DFT results

Within DFT (r2SCAN), Cd_Al (6-fold site) in sillimanite (Al2O5Si) (1-in-8 replacement) is found to have a cell spin magnetic moment of 1 μ_B and a maximum site-projected spin moment of 0.206 μ_B.
Within DFT (r2SCAN), Ga3PtY(100) surface (I-4m2, No. 119) (6.1 Å thin film) (remark: doubtful: it includes the strain energy of another functional's geometry) is found to have a γ_surf of 1.22 J/m2.
Within DFT-PBE, AuGeY(11-20) surface (P6_3mc, No. 186) (4.5 Å thin film) is found to have a γ_surf of 1.13 J/m2.
Within PBE+D3(BJ), a 2D slab of Br8Nb3 (R-3m, No. 166) (1-layer-thick film) is found to have a vacuum work function of 4.37 eV.
O2Si(010) surface (Cc, No. 9) (13.2 Å thin film) was studied in DFT-PBE, where its mean NN distance equals 1.594 Å, its extent of the slab's atomic coordinates along the surface normal equals 12.15 Å and its minimum nearest-neighbour distance equals 1.539 Å.
In substituting for Sn in 4H-SnSe2 (P63mc) (under -3% of biaxial strain in the (0001) plane, 1 in 8) was studied in B3LYP, where its calculated largest eigenvalue gap in the neighborhood of the Fermi level equals 0.358 eV, its calculated occupied-unoccupied gap equals 0.000 eV, its cell spin magnetic moment equals 1 μ_B and its maximum site-projected spin moment equals 0.109 μ_B. In experiments on SnSe2 (P-3m1), the band gap is 1.0 eV (n-type).
As4In8N3P (R3m, No. 160) was studied in PET-OMAD-S (machine-learned potential), where its E_form equals 0.06 eV/atom.
B4 OZn(11-20) surface (9.9 Å thin film) was studied in DFT-PBE, where its E_vac − E_CBM equals 4.86 eV. In the lab, it shows an electron affinity of 4.38 eV ((11-20) face).
rock-salt ClNa(110) surface (Fm-3m, No. 225) (7.9 Å thin film) was studied in DFT-PBEsol, where its ionization potential equals 6.30 eV. In experiments on ClNa (Fm-3m), the ionisation energy is 9 eV.
As_C in zinc-blende CTi (F-43m, No. 216) (1-in-16 replacement) was studied in HSE03 (remark: doubtful), where its cell spin magnetic moment equals 0.001 μ_B and its maximum site-projected spin moment equals 0.001 μ_B.
Within DFT-PBE, AsFeSb(100) surface (Pmn2_1, No. 31) (7.5 Å thin film) (remark: doubtful) is found to have a D(E) averaged from about 0.2 eV below to about 0.2 eV above E_F of 0.986 states/eV per atom.
Within PBEsol+D3, the (11-20) surface of MgZnO2 (R3m) (6.5 Å film) is found to have an E_vac − E_CBM of 3.49 eV.